DFT results

Calculations on cubic CaMg (Pm3̄m) with r2SCAN meta-GGA yield a V/N of 31.3 Å³ per atom.
Calculations on triclinic ordered Sn₀.₂₅Ge₀.₇₅S₂ (P1) with rev-vdW-DF2 yield a harmonic mean of the directional hole effective masses of 1.119 m₀ and a SnS₂–GeS₂ mixing energy (P21 endmembers as reference) of -5.416 meV atom⁻¹.
Calculations on monoclinic As₂Hg₃In₃PSe₃ (Cm) (+4.5% biaxial strain in the (010) plane) with r2SCAN meta-GGA yield a d_max from P to its first coordination shell of 2.641 Å and a lattice strain Δd/d_0 of the (010) planes of -3.265 %.
Calculations on CaWS4 (I41/a) with r2SCAN meta-GGA yield a V/N of 24.4 Å³ per atom.
With AK13, we obtain for triclinic ordered KSnTe₀.₅Se₂.₅ (P1) (remark: doubtful) an electron band mass of 0.88 m₀.
With MACE-MPA-0+D3(BJ) (machine-learned potential), we obtain for orthorhombic Cd₃PbSe₃Te (Pmm2) (-1.5% biaxial strain in the (010) plane) a V/N of 32.8 Å³ per atom.
With r2SCAN meta-GGA, we obtain for orthorhombic Na₂Te₄TiTl₂ (C222) (on the lattice of Cs2Na2TiTe4) (remark: without LO-TO splitting) a highest phonon wavenumber at q = 0 (without LO–TO splitting) of 287 cm⁻¹.
With mBEEF, we obtain for rhombohedral FrSe₂Y (R3̄m) (-0.8% uniaxial strain along [11-20]) a total energy per atom referenced to zero strain of 0.473 meV atom⁻¹ and a σ_uniaxial (tensile > 0) of -0.445 GPa.
Calculations on BaMg2O3 (Immm) (-2.25% biaxial strain in the (010) plane) with DFT (PBEsol) yield a theoretical E_g of 3.11 eV.
Calculations on trigonal BaILuO₆ (P312) (+1% biaxial strain in the (0001) plane) with HSE06 hybrid DFT (remark: without LO-TO splitting) yield a highest phonon wavenumber at q = 0 (without LO–TO splitting) of 714 cm⁻¹.
With r²SCAN50, we obtain for orthorhombic ordered MgS₀.₂₅Se₀.₂₅Te₀.₅ (Amm2) a theoretical E_g of 4.96 eV.
Calculations on monoclinic ordered In₂Se₂.₅S₀.₅ (Cm) (+2.4% uniaxial strain along [010], other dimensions held) with DFT-LDA yield a total energy per atom referenced to zero strain of 4.494 meV atom⁻¹ and a σ_uniaxial (tensile > 0) of 2.418 GPa.
Calculations on tetragonal O₄SiZn₂ (I4̄2m) (+0.5% uniaxial strain along [001]) with HSE06 hybrid DFT yield a theoretical E_g of 4.59 eV. In the lab, unstrained O4SiZn2 (willemite, R-3) shows a band gap of 5.4 eV.
Calculations on monoclinic CsNaS₂Zn (C2/c) with HSE06 hybrid DFT yield a theoretical E_g of 3.53 eV.
With PET-MAD-S 1.6 (machine-learned potential), we obtain for Sc2Te (P63/mmc) a modulus of rigidity (Hill average) of 31.66 GPa, a Hill-averaged Young's modulus of 80.16 GPa, a second-order elastic constant C11 of 85.03 GPa, a second-order elastic constant C12 of 30.41 GPa, a second-order elastic constant C13 of 44.05 GPa and a second-order elastic constant C33 of 120.5 GPa.
Calculations on orthorhombic O₂Si (Ibam) (-3.6% uniaxial strain along [100], other dimensions held) with Tersoff (force field) yield a total energy per atom referenced to zero strain of 4.387 meV atom⁻¹ and a σ_uniaxial (tensile > 0) of -2.701 GPa.
Calculations on CsNdO2 (R-3m) (at 4 GPa) with vdW-DF2 yield a net magnetization of 0.75 Bohr magnetons per atom.
Calculations on ZrTa3Ge2 (Fmm2) with r²SCAN+SOC yield a DOS near E_F (about ±0.2 eV) of 0.534 states/eV per atom.
Calculations on monoclinic Cs₂I₄InNa (P2/m) with HSE06 hybrid DFT yield a theoretical minimum vertical band gap of 3.606 eV.
With PET-OMAD-S (machine-learned potential), we obtain for monoclinic In₃PS₃ (Cm) a V/N of 26.4 Å³ per atom.
Calculations on tetragonal NbPtSi (P4/nmm) with TPSS yield an E_f of -0.66 eV per atom.
With HSE06 hybrid DFT, we obtain for tetragonal AgAuCa₂ (P4/mmm) an E_f of -0.49 eV per atom.
Calculations on tetragonal ordered Cd₀.₂₅Zn₀.₇₅S (P4̄m2) with WC yield an E_f of -0.77 eV per atom.
Calculations on orthorhombic Mo₄TaTi (Cmmm) with DFT (PBEsol) yield an E_f of -0.18 eV per atom.
Calculations on monoclinic ordered Al₀.₂₅In₀.₇₅P₀.₇₅Sb₀.₂₅ (Pm) (-2.4% uniaxial strain along [100]) with r²SCAN+SOC yield a theoretical minimum vertical band gap of 0.698 eV.
With r2SCAN meta-GGA, we obtain for rhombohedral ordered In₀.₅Ga₁.₅O₃ (R3̄) (remark: without LO-TO splitting) a highest phonon wavenumber at q = 0 (without LO–TO splitting) of 680 cm⁻¹.
Calculations on orthorhombic CSn₃ (Imm2) with PET-OMat-S (machine-learned potential) (remark: without LO-TO splitting) yield a highest phonon wavenumber at q = 0 (without LO–TO splitting) of 1485 cm⁻¹.
Calculations on tetragonal KLiMgSe₂ (I4̄m2) with vdW-DF-cx (remark: without LO-TO splitting) yield a highest phonon wavenumber at q = 0 (without LO–TO splitting) of 384 cm⁻¹.
Calculations on rhombohedral BaBiO₃ (R3) with r2SCAN meta-GGA yield a V/N of 18.2 Å³ per atom. Measurements on BaBiO3 (C2/m) find a volume of 16.42 Å³/atom (diffraction).
Calculations on hexagonal HSY (P6̄m2) with SCAN yield an E_f of -1.81 eV per atom.
With rev-vdW-DF2, we obtain for rhombohedral BSe (R3̄m) (+2% biaxial strain in the (0001) plane) a theoretical minimum vertical band gap of 2.611 eV.
With r2SCAN meta-GGA, we obtain for orthorhombic LaNiSi (Fdd2) a V/N of 20.4 Å³ per atom.